PBEsol gives the (010) surface of TiV3O8 (Immm) (9.7 Å film) a magnetization M of 0.25 μB per atom.

PBE gives A15 GaV3 (Pm-3n, #223) (remark: doubtful) a magnetization M of 0.19 μB per atom.

PBEsol gives a film with its surfaces parallel to the (100) planes of FeLiAs (about 8 Å thick) a magnetization M of 0.53 μB per atom.

PBEsol gives a (10-10)-oriented surface of PtCrTe2 (P-3m1, #164) (10.9 Å film) (remark: doubtful: the cells may differ in a second way, such as a distortion that only some of them made, so their differences needn't come from the stated change) a magnetization M of 0.90 μB per atom.

AM05 predicts that the (010) surface of Fe2Co (Fmmm) (9.9 Å film) has a magnetization M of 2.30 μB per atom.

PBEsol gives L11 CuNi (R-3m, #166) a magnetization M of 0.00 μB per atom.

PBEsol gives a (110)-oriented surface of MnS (Fm-3m, #225) (10.1 Å film) a magnetization M of 1.80 μB per atom.

PBEsol predicts that Mn2TiZrSr4O12 (I4/mmm, #139) (remark: not the ground state) has a magnetization M of 0.30 μB per atom.

r2SCAN predicts that a (110)-oriented surface of Heusler FeCo2Si (3.9 Å film) has a magnetization M of 1.47 μB per atom.

Experiment gives MnLaSi2 (Cmcm) a saturation moment per atom of 0.45 μB (powder, 4.2 K, magnetisation extrapolated to infinite field). RPBE gives MnLaSi2 (Cmcm, #63) a magnetization M of 0.48 μB per atom.

LDA gives a (110)-oriented surface of NiCoFe2 (P4/mmm, #123) (4.1 Å film) a magnetization M of 2.04 μB per atom.

LAK predicts that an ultrathin sheet of CdCl2-type CoCl2 (4 layers) has a magnetization M of 1.00 μB per atom.